Calculated properties

Within r2SCAN, of the electrons alone, LiScO2 [I41/amd] is found to have a refractive index of 1.986 and a birefringence of 0.012.
Within r2SCAN, YScSn6 [#225] is found to have a net magnetic moment of 0.00 μB/atom.
Within r2SCAN, ThPoO4 [#123] is found to have an electronic permittivity of 6.03, a lowest optical vibration of -110 cm⁻¹ and a highest vibration at Γ, with the longitudinal shift of 572 cm⁻¹.
HfTiTc [#107] was studied in r2SCAN, where its calculated band gap equals 0.00 eV.
YInSe2 [#166] was studied in r2SCAN+rVV10, averaged at 300 K, where its mean hole mass equals 0.23 mₑ.
Within BEEF-vdW, Ni2Zn2Al [#139] is found to have a formation energy of -0.37 eV/atom.
Within r2SCAN, of the electrons alone, at long wavelengths, KMg4As3 [#123] is found to have a birefringence of 0.246 and a refractive index of 2.569.
Within HSE06, ScRh(BO3)2 [#148] is found to have a calculated least direct gap of 3.88 eV.
Within r2SCAN+rVV10, Cd3AsCl3 [#164] is found to have a volume of 26.5 Å³/atom. In experiments on Cd3AsCl3 (Pnma), the volume is 26.93 Å³/atom (diffraction).
Within r2SCAN, TaNbB2O8 [I-4m2] is found to have a density of 6.61 g/cm³, an energy above competing phases of 0 meV/atom and a cohesive energy of 6.99 eV/atom.
Within HSE06 with spin-orbit coupling, LiPb2InS4 [C2/m] is found to have an excess of the least direct gap over the band gap by HSE06 with spin-orbit coupling of 0.26 eV and a narrowing of HSE06's band gap by spin-orbit coupling of 0.11 eV.
LaFe2P2 [#139] was studied in PBE, where its formation energy equals -1.00 eV/atom.
Within HSE06, VO2F [#7] is found to have a calculated least direct gap of 3.18 eV.
Within DD-r2SCANH with spin-orbit coupling, AlSbO4 [#109] is found to have an excess of the least direct gap over the band gap by DD-r2SCANH of 0.00 eV.
Within derived from G₀W₀@r2SCAN, La2O2S [#38] is found to have a calculated band gap by G0W0 of 4.37 eV.
Within PBEsol, from the optical spectrum, CaCu3Zn2 [Cmmm] (wavelength: 800, thickness: 10) is found to have a plasma energy of the free electrons of 7.09 eV.
Within r2SCAN, Y3Ni [#63] is found to have a density of 5.02 g/cm³, an energy above competing phases of 25 meV/atom, a cohesive energy of 4.43 eV/atom and a states at Fermi level of 0.98 per eV per atom.
Within r2SCAN+rVV10, AgFeSe2 [Pna21] is found to have a density-of-states mass of the electrons of 6.59 mₑ, an electron mass in the lightest direction of 2.49 mₑ, an electron mass in the heaviest direction of 7.36 mₑ, an electrons' distance to the next band at their edge of 0.02 eV, a density-of-states mass of the holes of 0.61 mₑ and a hole mass in the lightest direction of 0.41 mₑ.
CdCrO4 [I41/amd] was studied in r2SCAN, where its volume equals 13.0 Å³/atom. Experimentally, CdCrO4 (Cmcm) has a volume of 14.29 Å³/atom (diffraction).
Within r2SCAN, Y2PSe [#123] is found to have a density of 5.13 g/cm³, an energy above competing phases of 42 meV/atom, a cohesive energy of 5.54 eV/atom and a states at Fermi level of 0.30 per eV per atom.
Within PBEsol, LiMgF3 [#14] is found to have a static dielectric constant of 12.0.
Within r2SCAN, AcIr3Al2 [#191] is found to have a volume of 18.0 Å³/atom.
Zn(OH)2 [#164] was studied in rev-vdW-DF2, where its density equals 4.03 g/cm³ and its energy above competing phases equals 52 meV/atom. In the lab, it shows a density of 4 g/cm³ (CdI2 type (C6), high-pressure form, powder, synthesised above 120 kbar at 400 C).
Within r2SCAN, Na2CdSiS4 [I-4] is found to have a largest coupling of a longitudinal thickness vibration of 5.1 %, a largest longitudinal piezoelectric strain coefficient of 29.1 pC/N, a largest longitudinal piezoelectric stress coefficient of 0.47 C/m², a largest transverse coefficient e31,f of a clamped film of 0.83 C/m², a largest longitudinal piezoelectric voltage coefficient of 310.8 mV m/N and a largest harvesting figure e31,f²/ε of 8.5 GPa.
CsIn2Bi2 [#139] was studied in r2SCAN+rVV10, where its density equals 6.82 g/cm³, its energy above competing phases equals -51 meV/atom, its cohesive energy equals 2.57 eV/atom and its states at Fermi level equals 0.17 per eV per atom.
Within r2SCAN, AgNO3·H2O [C2] is found to have a volume of 11.1 Å³/atom.
Within r2SCAN+rVV10, Sc2HfSe3S [#38] is found to have a width of the hyperbolic range of photon energy of 0.00 eV, a chroma C* of 20, a lightness L* of 47, a redness a* of -4, a yellowness b* of -19 and a least plasma energy over polarisations of 3.50 eV.
Within r2SCAN+rVV10, ordered K0.5Na0.5AsH2 [#140] is found to have a calculated band gap of 2.24 eV.
Within scattering in proportion to the density of states in PBE with spin-orbit coupling, CaNd3ON3 [#123] (temperature: 600, doping: 20) is found to have a Seebeck coefficient with 10²⁰ electrons per cm³ at 600 K, with scattering in proportion to the density of states of -7 μV/K and a Seebeck coefficient with 10²⁰ holes per cm³ at 600 K, with scattering in proportion to the density of states of -75 μV/K.
Within HSE06, OsSbAs [#31] is found to have a calculated least direct gap of 1.53 eV.
Within PBEsol, LaGaSi [#109] is found to have a phonon-limited resistivity at 300 K along the best direction of 51.60 μΩ cm, a ratio of the highest to the lowest resistivity by direction of 1.06, a phonon-limited resistivity at 77 K by Ziman's formula of 8.78 μΩ cm, a rise of the phonon-limited resistivity with temperature at 300 K of 0.36 % per K, a Drude lifetime of the electrons at 300 K of 21.9 fs and a plasma energy in PBEsol of 2.06 eV.
Within PBEsol, Ti4N5 [#87] is found to have a net magnetic moment of 0.00 μB/atom.